Compound, Space group, System, Method, Result, expt.
orthorhombic intermetallic Zr2AlSn3, Amm2, -, DFT (r2SCAN), Al-site Vzz -1.57 ×10²¹ V/m²; (Vxx − Vyy)/Vzz at the Al site 0.06; abs(CQ) for Al 5.58 MHz; highest nuclear quadrupole resonance frequency of aluminum 1.67 MHz, -
monoclinic Na3Ce2InS6 (sodium cerium indium sulfide), C2/m, -, DFT (r2SCAN), hull distance 36 meV/atom; E_coh per atom 4.34 eV atom⁻¹; mass density 3.84 g/cm3, -
triclinic vanadium trifluoride oxide, P1, -, r2SCAN+rVV10, me* at 20° from [1−1−1] 16 m_0; me* at 32° from [11−1] 32 m_0, -
rhombohedral FrCeTe2 (francium cerium telluride), R-3m, -, hybrid DFT (HSE06), calculated energy gap 2.22 eV, -
orthorhombic Rb2HgBr3Cl, Immm, -, r2SCAN+rVV10, electron band mass 0.55 m_0, -
monoclinic SrMoF5 (strontium molybdenum fluoride), C2/c, -, r2SCAN+U, electron band mass 1.40 m_0, -
rhombohedral intermetallic Fe3Co2, R-3m, -, DFT (r2SCAN), shear modulus of elasticity 106 GPa; elastic modulus 270 GPa; Poisson's ratio (μ) 0.27; mass density 8.27 g/cm3; bulk modulus −V(∂P/∂V) 193 GPa; AU 0.53, -
Bi3IrO7, P-1, -, DFT (r2SCAN), mean Bader charge on bismuth atoms 1.97 e; mean Bader charge on iridium atoms 2.02 e; mean Bader charge on oxygen atoms -1.13 e, -
quadruple perovskite CeCu3Fe4O12, Im-3, -, r2SCAN+U, D(EF) 0.30 per eV per atom, -
WPt5, Cmmm, -, DFT (r2SCAN), "bare intraband plasma frequency ħω_p 4.10 eV; minimum principal-axis bare plasma energy ħω_p,min 3.49 eV; solar absorptance of an opaque sample 33 %; luminous transmittance of a 10 nm thick film 9 %; spectral extent of optical hyperbolicity 0.00 eV; average interband contribution to Im(ε) in the 800–2500 nm range 56", -
wurtz-stannite AgCd2GaSe4, -, -, GW (G₀W₀@r2SCAN), calculated energy gap 1.67 eV, "band gap 1.7 eV (293 K, optical absorption edge)"
Sr6CdSn(BO3)6, R-3, 119Sn Mössbauer spectrum, DFT (r2SCAN), Sn isomer shift δ (vs. CaSnO3 or SnO2) 0.03 mm/s; quadrupole splitting (QS) at the Sn site -0.20 mm/s; Sn-site Vzz 2.39 ×10²¹ V/m²; (Vxx − Vyy)/Vzz at the Sn site 0.00, -
triclinic C12H10Cl2N2Zn, P-1, -, r2SCAN+rVV10, hull distance 200 meV/atom; E_coh per atom 4.97 eV atom⁻¹; mass density 1.82 g/cm3, -
tetragonal intermetallic Rh3Cu4, I4/mmm, -, DFT (r2SCAN), closest Cu–Cu contact distance 2.49 Å; nearest-neighbour bond length d(Rh–Cu) 2.60 Å; closest Rh–Rh contact distance 2.63 Å, -
monoclinic HfV2O6 (hafnium vanadium oxide), C2/m, -, r2SCAN+U, average volume of hafnium atoms by Bader partitioning 10.3 Å3; average volume of vanadium atoms by Bader partitioning 7.8 Å3; average volume of oxygen atoms by Bader partitioning 15.5 Å3, -
monoclinic Na2Pd2USe4 (sodium palladium uranium selenide), C2/m, -, DFT (r2SCAN), palladium 4d occupation number per atom 9.2; centroid of the occupied Pd 4d PDOS (EF = 0) -2.52 eV; uranium 6d occupation number per atom 2.7; uranium 5f occupation number per atom 2.9; centroid of the occupied U 5f PDOS (EF = 0) -1.12 eV; selenium 4p occupation number per atom 4.5, -
Pd4Pt2Au3, C2/m, -, DFT (r2SCAN), elastic tensor component C11 223 GPa; elastic tensor component C12 180 GPa; elastic tensor component C13 170 GPa; elastic tensor component C22 221 GPa; elastic tensor component C23 176 GPa; elastic tensor component C33 224 GPa, -
Pd5IrSe12, C2/m, -, r2SCAN+rVV10, V/N 20.9 Å^3/atom, -
Ce3MnBi5, P63/mcm, -, r2SCAN+rVV10, site-projected magnetic moment of Ce 0.98 μB; site-projected magnetic moment of Mn 4.15 μB, -
trigonal Cs3KZn2H8 (cesium potassium zinc hydride), P-3m1, -, hybrid DFT (HSE06), calculated minimum vertical gap between the valence and conduction bands 4.91 eV; calculated energy gap including spin-orbit interaction 4.74 eV, -
Sr2Ir2Ga, C2/c, -, DFT (r2SCAN), real part of the dielectric constant at a wavelength of 633 nm 4.7; imaginary dielectric function ε2(633 nm) 15, -
Rb3HgNp2O9, P-3m1, -, DFT (r2SCAN), V/N 16.1 Å^3/atom, -
SrMgAgAl2, Imm2, -, DFT (r2SCAN), V/N 23.4 Å^3/atom, -
CeI3Br, Cmcm, -, r2SCAN+rVV10, V/N 43.3 Å^3/atom, -